Computed values

1. CoRuAl<sub>2</sub> (space group #123), 1/1 superlattice: DFT (r2SCAN) resistivity ρ at 300 K 6.8 μΩ cm
2. Cu3Au-type ZrIr<sub>3</sub>, under biaxial strain of +1.5% in the (001) plane: DFT-PBEsol resistivity ρ at 300 K 10.3 μΩ cm
3. A15 Nb<sub>3</sub>Sb: DFT-PBEsol resistivity ρ at 300 K 62.9 μΩ cm [measured: resistivity 72 μΩ cm (single crystal, 300 K, four-probe ac)]
4. Al (space group Fm-3m), +0.5% uniaxial strain along [110]: DFT (r2SCAN) resistivity ρ at 300 K 2.2 μΩ cm [measured: unstrained Al (Fm-3m): resistivity 2.65 μΩ cm (bulk metal)]
5. MoPd<sub>3</sub> (space group #139): DFT-PBEsol resistivity ρ at 300 K 14.9 μΩ cm
6. hcp rhenium, under biaxial strain of -1.2% in the (0001) plane: DFT-PBEsol resistivity ρ at 300 K 10.7 μΩ cm [measured: unstrained Re (P63/mmc): resistivity 17.2 μΩ cm (polycrystal, 273 K, handbook value)]
7. NiAs-type SnCu (space group #194), at a pressure of 2 GPa: DFT-PBEsol resistivity ρ at 300 K 5.2 μΩ cm
8. Hf<sub>2</sub>TiN<sub>3</sub> (space group #164), same cell size and shape as Hf<sub>2</sub>TiC<sub>3</sub>: DFT-PBEsol resistivity ρ at 300 K 27.0 μΩ cm
9. hexagonal titanium diboride: DFT (r2SCAN) resistivity ρ at 300 K 6.8 μΩ cm [measured: resistivity 7 μΩ cm]
10. TaNbMo<sub>2</sub> (space group #225): DFT-PBEsol (remark: doubtful) resistivity ρ at 300 K 4.2 μΩ cm
11. Mo<sub>3</sub>Ag (space group #221): DFT (r2SCAN) resistivity ρ at 300 K 12.1 μΩ cm
12. B1 hafnium(III) nitride: DFT (r2SCAN) resistivity ρ at 300 K 15.9 μΩ cm [measured: resistivity 33 μΩ cm (fcc)]
13. TiTaC<sub>2</sub> (space group #123): DFT (r2SCAN) resistivity ρ at 300 K 15.3 μΩ cm
14. MoTaW2 (space group P4/mmm), on the lattice of TiTaW2: DFT-PBEsol resistivity ρ at 300 K 4.0 μΩ cm
15. Zr<sub>2</sub>AlN (space group #194): DFT-PBEsol resistivity ρ at 300 K 23.2 μΩ cm
16. metallic silver (Ag), +4.5% shear deformation between [001] and [110]: DFT-PBEsol resistivity ρ at 300 K 1.6 μΩ cm [measured: unstrained Ag (fcc, Fm-3m): resistivity 1.62 μΩ cm (293 K)]